PET-OMat-S (machine-learned potential) run on GeV2C2Sn (space group I-4m2) finished: cell volume per atom = 16.1 Å^3/atom
PET-OMat-S (machine-learned potential) run on Nb5WMo4 (space group P4/mmm) finished: bulk modulus = 215 GPa
HSE06 hybrid DFT run on Y2IrCu3 (space group R-3m) finished: computed energy gap = 0.00 eV
HSE06 hybrid DFT run on Ti2Nb2CN (space group P3m1) finished: computed energy gap = 0.00 eV
TM run on anatase-type SnO2 (space group I41/amd) finished: formation energy from the elements = -1.76 eV per atom [measured: SnO2 (tetragonal, P42/mnm): formation enthalpy -580.7 kJ/mol (298 K)]
r2SCAN meta-GGA run on Rb2LaInO4 (space group P2/m), on the lattice of Rb2LaYO4 finished: bulk modulus = 67 GPa
PBEsol+DMFT run on Mn5Co3B8 (space group Cm) finished: maximum PM-phase persistent d-shell moment = 1.569 μ_B, max. instantaneous d moment = 2.338 μ_B
r²SCAN+D3(BJ)-ATM run on YPdAl5 (space group P4/mmm), -1% uniaxial strain along [100] finished: average DOS within approximately ±0.2 eV of the Fermi level = 0.284 states/eV per atom, energy relative to the unstrained structure = 1.103 meV/atom, uniaxial stress (tension positive) = -2.001 GPa
r²SCAN+D3(BJ) run on Ca2Al2Se5 (space group P-3m1) finished: bulk modulus = 37 GPa
r2SCAN meta-GGA run on Hf2Se (space group P63/mmc) finished: formation energy from the elements = -0.93 eV per atom
MACE-MPA-0 (machine-learned potential) run on Eu3Bi2 (space group R-3c) (remark: doubtful: it relaxed to a cell whose proportions differ from the given one's by over 8%) finished: formation energy from the elements = -0.71 eV per atom
MACE-MPA-0 (machine-learned potential) run on Pt3RuNi4 (space group Pmm2) finished: bulk modulus = 231 GPa
SevenNet-0 (machine-learned potential) run on Mo2Ru7Co3 (space group Pm) finished: softest optical mode frequency at q = 0 (negative if unstable) = -40.37 cm-1
GGA-PBEsol run on MoTiSiC3 (space group P3m1) finished: computed energy gap = 0.00 eV
EAM (force field) run on WAu4 (space group I4/m), +2% uniaxial strain along [100] finished: cell volume per atom = 17.4 Å^3/atom
optB88-vdW run on Ta2Al3 (space group Cmcm) finished: computed energy gap = 0.00 eV
r2SCAN meta-GGA run on Fe7Si (space group I4/mmm) finished: magnetic moment per atom = 2.21 μ_B/atom
DFT-LDA run on Pd2Se3 (space group R-3) finished: average DOS within approximately ±0.2 eV of the Fermi level = 0.532 states/eV per atom
GGA-PBEsol run on TiVO4 (space group Pmc21), on the lattice of NbVO4 finished: mean nearest-neighbour (NN) spacing = 1.856 Å, mean bond length between the Ti site and its 6 nearest neighbours = 1.986 Å
rVV10 run on CO2 phase III, +0.75% biaxial strain in the (010) plane (remark: without LO-TO splitting) finished: maximum zone-center phonon frequency (no LO-TO splitting) = 2294 cm-1 [measured: CO2 (alpha-CO2 (cubic), Pa-3): highest zone-centre phonon 2344 cm⁻¹ (film, 65 K, infrared transmission spectroscopy)]
PET-OMAD-S+D3(BJ) (machine-learned potential) run on C6H2B2Cl2Se4 (space group P-1), -3% biaxial strain in the (001) plane finished: energy relative to the unstrained structure = 1.628 meV/atom, average in-plane stress (σ_xx + σ_yy)/2 (tensile > 0) = -0.395 GPa
GGA-PBEsol run on CoNiSi4 (space group Pmmn), +1.5% biaxial strain in the (100) plane finished: cell volume per atom = 12.9 Å^3/atom
MACE-MPA-0 (machine-learned potential) run on Mg4Nb2O9 (space group P-3c1) finished: formation energy from the elements = -2.85 eV per atom [measured: formation enthalpy -4424 kJ/mol (powder, DSC heat of reaction of MgO with Nb2O5)]
r2SCAN meta-GGA run on Au6In5Bi (space group R32), +3% uniaxial strain along [1-100] finished: average DOS within approximately ±0.4 eV of the Fermi level = 0.352 states/eV per atom, energy relative to the unstrained structure = 2.327 meV/atom, uniaxial stress (tension positive) = 1.312 GPa
HSE06 hybrid DFT run on wurtzite-stannite Cu2ZnGeS4 (space group Pmn21), -0.8% uniaxial strain along [010] finished: computed energy gap = 1.84 eV [measured: unstrained Cu2ZnGeS4 (wurtz-stannite, Pmn21): band gap 2.07 eV (indirect, E parallel to a, extrapolated to 0 K, polarised optical absorption)]
TASK run on C2H18HgN2O12S2 (space group P-1), at 1 GPa finished: computed smallest valence-to-conduction band gap at the same k-point = 4.949 eV
r2SCAN meta-GGA run on Ga4BPAs4 (space group Imm2), +2% biaxial strain in the (100) plane, other dimensions held finished: energy relative to the unstrained structure = 10.32 meV/atom, average in-plane stress (σ_xx + σ_yy)/2 (tensile > 0) = 3.901 GPa
HSEsol run on Kr (space group P63/mmc), at 8 GPa finished: computed smallest valence-to-conduction band gap at the same k-point = 9.043 eV, hole conductivity effective mass (directional harmonic mean) = 1.033 m0 [measured: Kr (solid, Fm-3m) at ambient pressure: band gap 11.7 eV (from Wannier series limit, n=2 and 3 lines, optical exciton series)]
PET-MAD-S 1.6 (machine-learned potential) run on AuZn2Pd (space group P4/mmm) (remark: doubtful: it relaxed to a cell whose proportions differ from the given one's by over 8%) finished: elastic constant C44 = 53.71 GPa, Poisson's ratio (Hill) = 0.418
MS0 run on K2TaBr6 (space group Fm-3m), -1.2% uniaxial strain along [110] finished: average DOS within approximately ±0.2 eV of the Fermi level = 0.982 states/eV per atom
rigid-ion Morse (force field) run on CaTiGe2O7 (space group C2), -0.5% biaxial strain in the (001) plane finished: cell volume per atom = 12.6 Å^3/atom
HSE06 hybrid DFT run on Cu3PSe4 (space group Pmn21) finished: computed energy gap = 1.13 eV [measured: band gap 1.4 eV (powder, 295 K, diffuse reflectance)]